Simulation summary

[PET-OMAD-S (machine-learned potential)] ZrN (zirconium nitride) (space group P6₃/mmc): volume = 11.7 Å³/atom [measured: ZrN (Fm-3m): volume = 11.99 Å³/atom (diffraction)]
[PBE+D3(BJ)] MgBrI (space group P3m1): volume = 29.9 Å³/atom
[PET-OMat-S (machine-learned potential)] HfGeO₄ (hafnium germanate) (space group Cmmm): volume = 11.3 Å³/atom [measured: HfGeO4 (I41/a): volume = 10.34 Å³/atom (diffraction)]
[MACE-MPA-0 (machine-learned potential)] inverse perovskite Ba₃PbO: volume = 33.9 Å³/atom [measured: volume = 32.54 Å³/atom (diffraction)]
[SevenNet-l3i5 (machine-learned potential)] Sc6In2CN (space group Fm-3m): volume = 18.4 Å³/atom
[PBEsol] Si₅Ge₃ (space group P-43m): volume = 21.1 Å³/atom
[GFN1-xTB (tight binding)] Ga3Al4PAs6 (space group Cm): volume = 22.5 Å³/atom
[LDA] Al₃GaTe₂Se₂ (space group P3m1): volume = 26.5 Å³/atom
[CHGNet 0.3.0 (machine-learned potential)] rock-salt TaC (space group Fm-3m): volume = 11.3 Å³/atom [measured: volume = 11.04 Å³/atom (diffraction)]
[MACE-MPA-0+D3(BJ) (machine-learned potential)] Li2TaNbO6 (space group R-3): volume = 10.8 Å³/atom
[PBEsol] Zr12Co2AlInSb2 (space group P-6): volume = 20.3 Å³/atom
[PBEsol] Sr4As2O (space group I4/mmm): volume = 26.9 Å³/atom
[PET-OMat-S (machine-learned potential)] IrNi₃ (space group R-3m): volume = 12.1 Å³/atom
[r2SCAN+D3(BJ)] In₂Te₅ (diindium pentatelluride) (space group Cmc2₁): volume = 35.1 Å³/atom [measured: In2Te5 (C2/c): volume = 35.19 Å³/atom (diffraction)]
[PBEsol] CuO (cupric oxide) (space group P4₂/mmc): volume = 10.7 Å³/atom [measured: CuO (C2/c): volume = 10.13 Å³/atom (diffraction)]
[PBE] MgZn2Cd3O6 (space group C2): volume = 14.6 Å³/atom
[PBE] Ba₂Ca₂LiMg₃Zn₄ (space group Pm): volume = 26.4 Å³/atom
[PET-OMAD-S+D3(BJ) (machine-learned potential)] Cu₃TaSeS₃ (space group R3m): volume = 19.2 Å³/atom
[PBEsol] CaMn₂P₂ (space group P-3m1): volume = 16.1 Å³/atom
[optB88-vdW] HfZrS₂Te₂ (space group Pm): volume = 27.1 Å³/atom
[PBEsol] ferroelectric lithium niobate: volume = 10.5 Å³/atom [measured: volume = 10.61 Å³/atom (293 K, diffraction)]
[PBEsol] 4H-germanium: volume = 22.8 Å³/atom [measured: Ge (Fd-3m): volume = 22.64 Å³/atom (298 K, diffraction)]
[PBEsol] RbTi₂CP (space group P4mm): volume = 22.6 Å³/atom
[EAM (force field)] NiFe (space group R-3m): volume = 11.2 Å³/atom [measured: NiFe (P4/mmm): volume = 11.49 Å³/atom (diffraction)]
[r2SCAN] Ba₃Al₃Si₂Ge (space group R32): volume = 28.0 Å³/atom
[PET-OMat-S (machine-learned potential)] CoPd (space group C2/m): volume = 13.3 Å³/atom
[PET-OMAD-S (machine-learned potential)] Ti₄W₂NbMoSi₈ (space group Amm2): volume = 14.6 Å³/atom
[LDA] MgCdSe₂ (space group Cm): volume = 26.8 Å³/atom
[SevenNet-0+D3(BJ) (machine-learned potential)] PbFCl-type SrFI: volume = 26.6 Å³/atom
[r2SCAN] Ta₃SbN₄O₄ (space group Cm): volume = 13.6 Å³/atom
[PBE+U] ZrTi₃S₅O₃ (space group Amm2): volume = 18.1 Å³/atom
[non-SCC DFTB (tight binding)] keatite (SiO2) (space group P43212): volume = 13.4 Å³/atom [measured: volume = 13.34 Å³/atom (diffraction)]